[GW (G₀W₀@PBEsol)] ScNbO₄ in C2/m, monoclinic, biaxial ε∥ = +0.8%, (001) plane: theoretical lowest direct bandgap = 5.593 eV [experimental value: unstrained ScNbO4 (monoclinic wolframite-type, P2/c): band gap 4.8 eV (powder, UV-vis diffuse reflectance)]
[SCAN0] NaLi2LaP2 in P-3m1: theoretical lowest direct bandgap = 2.619 eV
[HSE06] Ca₆Se₃O₂ in C2/m, monoclinic, biaxial ε∥ = -1%, (001) plane: theoretical lowest direct bandgap = 1.005 eV
[r2SCAN+rVV10] GeS₂ in P4₂/nmc, tetragonal: theoretical lowest direct bandgap = 1.744 eV
[HSE06] Ba₂SrAl₂AsP₃ in Cm, monoclinic: theoretical lowest direct bandgap = 0.960 eV
[LDA] wurtzite ZnTe: theoretical lowest direct bandgap = 1.032 eV [experimental value: ZnTe (P63mc): band gap 2.3 eV (nanostructure, micro-photoluminescence of single nanowires at room temperature)]
[DD-RSH-CAM] Ca₃SeC₃ in P6̄m2, hexagonal: theoretical lowest direct bandgap = 3.115 eV
[LAK] MgSnF₆ in Fm3̄m, cubic: theoretical lowest direct bandgap = 6.049 eV
[HSEsol] BNbO₄ in F4̄3m, cubic, biaxial ε∥ = +2%, (001) plane: theoretical lowest direct bandgap = 6.000 eV
[GGA-PBEsol] GaAl4N5 in Immm, +3% uniaxial strain along [010]: theoretical lowest direct bandgap = 3.525 eV
[DD-RSH-CAM] ordered Mg₀.₂₅Zn₀.₇₅Te in P4̄3m, cubic, (110) biaxial strain, ε∥ = +3%, ε⊥ = 0: theoretical lowest direct bandgap = 2.322 eV [experimental value: unstrained Mg0.25Zn0.75Te (alloy, F-43m): band gap 2.4 eV (UV-vis-NIR transmittance)]
[HSE06+D3] PtO₂ in P3̄m1, trigonal, in the NiO₂ lattice: theoretical lowest direct bandgap = 3.397 eV
[DD-PBE0] TeS2 in R-3m, -3% biaxial strain in the (0001) plane, other dimensions held: theoretical lowest direct bandgap = 0.933 eV
[HSE06] Mg₄TaNbN₆ in Cm, monoclinic: theoretical lowest direct bandgap = 4.022 eV
[HSE06] Cs₂Sr₂PBi in P4mm, tetragonal, (100) biaxial strain, ε∥ = +3%, ε⊥ = 0: theoretical lowest direct bandgap = 1.299 eV
[r2SCAN+D3(BJ)] SbInSe2Te in Cm, on the lattice of SbGaSe2Te: theoretical lowest direct bandgap = 0.492 eV
[HSE06] Tl₂PbCl₆ in P3̄m1, trigonal: theoretical lowest direct bandgap = 2.749 eV
[HSE06] Ga2Al4P3Sb3 in P3m1, on the lattice of Ga2Al4P3As3: theoretical lowest direct bandgap = 0.518 eV
[HSE06] HgMg4S5 in I-4m2: theoretical lowest direct bandgap = 2.925 eV, directional harmonic mean hole mass ⟨1/mh*⟩⁻¹ = 0.833 m_0, GH = 20.16 GPa, VRH Young's modulus = 54.33 GPa, elastic stiffness c11 = 93.63 GPa, elastic stiffness c12 = 34.25 GPa
[DD-r2SCANH] Al₂SiSe in I4̄2d, tetragonal: theoretical lowest direct bandgap = 2.157 eV
[GGA-PBEsol] Mg₃HgZn₂Te₆ in P3m1, trigonal: theoretical lowest direct bandgap = 0.684 eV
[DSH] Li₃TaO₄ in C2/m, monoclinic: theoretical lowest direct bandgap = 5.600 eV [experimental value: Li3TaO4 (alloy, Fm-3m): smallest direct gap 4.95 eV (diffuse reflectance)]
[HSE06] Y2Sc2GaN5 in Immm, on the lattice of Y2Sc2InN5: theoretical lowest direct bandgap = 1.851 eV
[r²SCAN] ordered AlAs₀.₂Sb₀.₈ in R3m, rhombohedral, uniaxially strained by +2% along [11̄00]: theoretical lowest direct bandgap = 0.689 eV
[B3LYP+SOC] CdIn₂GeSbAs₃ in Cm, monoclinic, +1.5% [010] uniaxial strain, lateral dimensions fixed (remark: doubtful): theoretical lowest direct bandgap = 0.416 eV
[rMS-RPBEl] CaZrPbO₅ in P1̄, triclinic, +2.4% [100] uniaxial strain, lateral dimensions fixed: theoretical lowest direct bandgap = 1.800 eV
[mBJ] ordered CaS₀.₇₅Se₀.₂₅ in Pm3̄m, cubic: theoretical lowest direct bandgap = 3.270 eV
[HSE06] MgY₂F₈ in C2/m, monoclinic, uniaxially strained by +3% along [010]: theoretical lowest direct bandgap = 9.497 eV
[LDA] Ba2ScSbO6 in Fm-3m: theoretical lowest direct bandgap = 3.511 eV [experimental value: band gap 4.2 eV (powder, diffuse reflectance)]
[DD-RSH-CAM] FrCs₃Br₄ in Cmmm, orthorhombic: theoretical lowest direct bandgap = 7.456 eV
[DD-r2SCANH] rock-salt SrO in Fm-3m, -0.8% biaxial strain in the (001) plane: theoretical lowest direct bandgap = 6.161 eV [experimental value: unstrained SrO (NaCl structure, Fm-3m): smallest direct gap 5.79 eV (2 K, at X)]
[LC-ωPBE+SOC] In₃GaSbAs₃ in R3m, rhombohedral: theoretical lowest direct bandgap = 4.732 eV